Calculated properties

Within PBEsol, LaPdAuSn2 (P4/nmm, no. 129) (+1.5% [110] uniaxial strain, lateral dimensions fixed) is found to have a density of states within about 0.2 eV of the Fermi level of 0.411 states/eV per atom, an energy relative to the unstrained cell of 1.774 meV/atom and a uniaxial stress, positive in tension of 1.823 GPa.
Within rev-vdW-DF2, CuInBr4 (C2/m, no. 12) (under biaxial strain of +1.2% in the (100) plane) is found to have an energy relative to the unstrained cell of 1.436 meV/atom and a mean in-plane stress, positive in tension of 0.757 GPa.
BeHgZn2Se4 (R3m) was studied in PET-OMat-S+D3(BJ) (machine-learned potential), where its volume equals 22.7 Å³/atom.
Within EAM (force field), TiNi2Pt (P4/mmm) (+3% biaxial strain in the (001) plane) (remark: doubtful: it relaxed to a cell whose proportions differ from the given one's by over 8%) is found to have an energy relative to the unstrained cell of 5.252 meV/atom and a mean in-plane stress, positive in tension of 1.865 GPa.
In3GaAs4 (I4/mmm, no. 139) (at p = 1 GPa) was studied in r²SCAN, where its change in volume equals -1.311 %.
Mg2ZnBN3 (P63/mmc, no. 194) (under biaxial strain of -0.75% in the (0001) plane) was studied in PBEsol, where its hole mass (harmonic mean over directions) equals 0.436 m_e, its energy relative to the unstrained cell equals 1.181 meV/atom and its mean in-plane stress, positive in tension equals -1.984 GPa.
TiNbCu8 (P4/m, no. 83) was studied in HSE06, where its calculated band gap equals 0.00 eV.
Within r²SCAN, Cr4CoNiB4 (Pmmm, no. 47) (under biaxial strain of +2% in the (100) plane) is found to have a longest distance from Co to its first shell of neighbours of 1.998 Å and a strain normal to the (100) plane of -1.739 %.
CdI2-type SiS2 (P-3m1) (at 2 GPa) was studied in rev-vdW-DF2, where its calculated band gap equals 1.15 eV.
Ba4Sr3MgSn4 (Pm, no. 6) was studied in PET-OMat-S (machine-learned potential), where its volume equals 39.8 Å³/atom.
Within PET-OMat-S (machine-learned potential), LaPtGaN (P4/nmm) (+1.2% uniaxial strain along [100]) is found to have a volume of 18.0 Å³/atom.
Within PBEsol+SOC, LaNi2Ga (P63/mmc) is found to have a density of states within about 0.2 eV of the Fermi level of 0.736 states/eV per atom.
InGa3Se4 (R3m, no. 160) (cell parameters taken from InGa3S4) was studied in HSE06+D3, where its mean distance to the nearest neighbour equals 2.456 Å and its mean distance from the Se site to its 3 nearest neighbours equals 2.457 Å.
Within r²SCAN, ZrNb2Al4 (I4/mmm, no. 139) is found to have a density of 5.213 g/cm³, a mean distance to the nearest neighbour of 2.689 Å, a lattice constant a of 6.732 Å, a lattice constant c of 5.412 Å and a mean distance from the Nb site to its 10 nearest neighbours of 2.771 Å.
Ag5Se2Cl (C2/m) (+2.4% biaxial strain in the (001) plane) was studied in HSE06, where its calculated band gap equals 1.39 eV.
Within PET-OMat-S (machine-learned potential), Zr4AuC2As (P-6m2, no. 187) is found to have a volume of 16.8 Å³/atom.
Within LAK, La6SnPb2 (Amm2, no. 38) is found to have a density of states within about 0.2 eV of the Fermi level of 0.899 states/eV per atom.
La3Cu (Pnma, no. 62) (under biaxial strain of -0.75% in the (001) plane) was studied in PBEsol, where its density of states within about 0.4 eV of the Fermi level equals 1.274 states/eV per atom, its energy relative to the unstrained cell equals 0.628 meV/atom and its mean in-plane stress, positive in tension equals -0.452 GPa.
Within r2SCAN+D3(BJ), ZrMoSnS6 (Cm, no. 8) (remark: doubtful) is found to have a density of states within about 0.2 eV of the Fermi level of 0.386 states/eV per atom.
CrPt3 (Pmmn, no. 59) was studied in PET-OMat-S (machine-learned potential) (remark: not the ground state), where its volume equals 14.9 Å³/atom. In experiments on CrPt3 (Pm-3m), the volume is 14.52 Å³/atom (diffraction).
Within TASK, Mg2PbHg4S7 (R3m) is found to have an electron effective mass of 0.20 m_e.
Ga2S3 (gallium sesquisulfide) (Cm, no. 8) was studied in HSE06, where its calculated band gap equals 2.61 eV. Experiment gives Ga2S3 (α) an optical gap of 3.42 eV (77 K).
Within GAM, Zr7In (Cmmm) (at 3 GPa) is found to have a density of states within about 0.2 eV of the Fermi level of 1.214 states/eV per atom.
Within SCAN, Cd5SSeTe3 (R3m, no. 160) (remark: doubtful: it includes the strain energy of another functional's geometry) is found to have a formation energy of -0.55 eV/atom.
Pt2Ni3 (I4/mmm, no. 139) was studied in PBEsol, where its transverse speed of sound in a polycrystal equals 2.621 km/s and its elastic Debye temperature equals 377.4 K.
NaInAsH (P63mc, no. 186) was studied in r²SCAN, where its calculated smallest direct gap equals 1.378 eV.
Within MACE-MPA-0 (machine-learned potential), Au2InO4 (I41/a, no. 88) is found to have a shear modulus (Hill average) of 40.01 GPa, a Young's modulus (Hill average) of 108.0 GPa, an elastic constant C11 of 199.4 GPa, an elastic constant C12 of 103.4 GPa, an elastic constant C13 of 79.01 GPa and an elastic constant C33 of 164.3 GPa.
Ag2CO3 (P21/m) (+2% uniaxial strain along [001]) was studied in r²SCAN, where its energy relative to the unstrained cell equals 0.469 meV/atom and its uniaxial stress, positive in tension equals 0.707 GPa.
PdPt3Si4 (P-1, no. 2) was studied in HISS, where its density of states within about 0.4 eV of the Fermi level equals 0.191 states/eV per atom.
Within r2SCAN+D3(BJ), Y6MoO12 (R-3, no. 148) is found to have a static dielectric constant of 26.0.
Au5Sn (R32, no. 155) was studied in OFR2, where its density of states within about 0.2 eV of the Fermi level equals 0.282 states/eV per atom.
YBrClI (P-1) was studied in r2SCAN+D3(BJ), where its longest distance from Cl to its first shell of neighbours equals 3.457 Å.